According to PBEsol, a Ru2CoNi(110) slab (space group Pmmm, No. 47) (t_film = 8.4 Å) has an average nearest-neighbor distance of 2.481 angstrom, a slab thickness between the outermost nuclei of 6.269 angstrom and a smallest interatomic separation of 2.455 angstrom. According to PET-OMat-S (machine-learned potential), an AgRu(11-20) slab (space group P-6m2, No. 187) (t_film = 8.1 Å) has a surface formation energy of 1.21 J/m^2. According to PBEsol, neutral V_Sb in a sheet of SnBiSbTe4 (simulation box of 28 atoms) (remark: doubtful: the moment doesn't fit the electron count, so bands are partly filled on this k-mesh) has a net magnetic moment of the simulation cell (spin only) of 0.776 μB and a largest local magnetic moment (spin contribution) of 0.083 μB. According to r2SCAN, W_Ti (site 2 of 2) in Ti2AgAl5 (space group P2, No. 3) (dopant: W, 12.5%) has a N(E) within ~0.4 eV of EF of 0.599 states/eV per atom. In the lab, InP (F-43m) shows a volume of 25.03 Å³/atom (diffraction). At the WC level, ZB InP shows a V/N of 25.4 Å³/atom. At the PBE level, HfZrTi2O8 (space group I-4, No. 82) shows a V/N of 10.9 Å³/atom. According to PBE, a half-Heusler LuAuSn(110) slab (t_film = 4.7 Å) has an electron affinity of 3.56 eV. According to LDA, ScFeCl6 (space group R3, No. 146) has a ΔHf of -1.68 eV/atom.